Calculations on Al2CoRu (Fm-3m, cubic) with DFT (PBE) yield an atomic volume of 12.6 Å3/atom.

With PBE+SOC, we obtain for GeSiO4 (F-43m, cubic) (at 5 GPa) an atomic volume of 18.5 Å3/atom.

Calculations on In2Ga2AlP5 (R3m) (at 0.5 GPa) with SCAN yield an atomic volume of 22.2 Å3/atom.

With DFT (PBE), we obtain for Zn3CaO4 (Pm, monoclinic) an atomic volume of 13.5 Å3/atom.

With r²SCAN+rVV10, we obtain for Al6Ni2PtRh3 (P4mm, tetragonal) (-1.5% biaxial strain in the (001) plane) an atomic volume of 12.8 Å3/atom.

Calculations on CaLiP (P-62m, hexagonal) with AM05 yield an atomic volume of 19.0 Å3/atom.

With DFT (r2SCAN), we obtain for Ta2HfMgO8 (P2, monoclinic) an atomic volume of 11.6 Å3/atom.

Calculations on Na2H8AsPO10 (Pm, monoclinic) with MACE-MPA-0 (machine-learned potential) yield an atomic volume of 10.8 Å3/atom.

Calculations on SnSi3C (C2/m) with DFT (PBE) yield an atomic volume of 17.3 Å3/atom.

Calculations on In5P3As2 (R3m, rhombohedral) (at 6 GPa) with AM05 yield an atomic volume of 24.5 Å3/atom.

Measurements on unstrained GaAs (F-43m) find a volume of 22.59 Å³/atom (diffraction). Calculations on wurtzite GaAs (P63mc) (-1.5% uniaxial strain along [11-20]) with revPBE yield an atomic volume of 24.7 Å3/atom.

With rVV10, we obtain for PdCdSb3 (I4mm) an atomic volume of 25.6 Å3/atom.

With DFT (PBE), we obtain for AlGa3P4 (R3m, rhombohedral) (+2.4% biaxial strain in the (0001) plane) an atomic volume of 21.6 Å3/atom.

With SevenNet-l3i5 (machine-learned potential), we obtain for Cr3Mo4N7 (C2/m, monoclinic) an atomic volume of 9.5 Å3/atom.

Measurements on NiSi (Pnma) find a volume of 12.10 Å³/atom (diffraction). With PW91, we obtain for CsCl-type nickel monosilicide an atomic volume of 11.5 Å3/atom.

With DFT (PBE), we obtain for NiCoK2O4 (P-3m1, trigonal) an atomic volume of 11.7 Å3/atom.

In experiments on Rb2TiCl6 (Fm-3m), the volume is 27.13 Å³/atom (diffraction). With SCAN, we obtain for K2PtCl6-type rubidium hexachlorotitanate an atomic volume of 27.3 Å3/atom.

Calculations on In2Ga6Se5S3 (P3m1) (-1.5% biaxial strain in the (0001) plane) with PET-OMat-S+D3(BJ) (machine-learned potential) yield an atomic volume of 23.9 Å3/atom.

Experimentally, unstrained CdTe (F-43m) has a volume of 34.01 Å³/atom (diffraction). With DFT (PBEsol), we obtain for zinc-blende CdTe (F-43m) (+1% biaxial strain in the (111) plane) an atomic volume of 34.3 Å3/atom.

With PET-OMAD-S (machine-learned potential), we obtain for AlGaO3 (R-3, rhombohedral) an atomic volume of 9.1 Å3/atom.

Calculations on stannite copper zinc germanium sulfide with CHGNet 0.3.0 (machine-learned potential) yield an atomic volume of 19.0 Å3/atom.

With PET-OMAD-S (machine-learned potential), we obtain for CoTi5Sb2 (I4/mcm, tetragonal) an atomic volume of 16.7 Å3/atom.

Experiment gives Cu (Fm-3m) a volume of 11.81 Å³/atom (diffraction). With MEAM (force field), we obtain for Cu (Im-3m) an atomic volume of 11.6 Å3/atom.

Calculations on Ta2ZrHfTe8 (P2/m, monoclinic) (-1.2% uniaxial strain along [010]) with r²SCAN+D3(BJ) yield an atomic volume of 28.5 Å3/atom.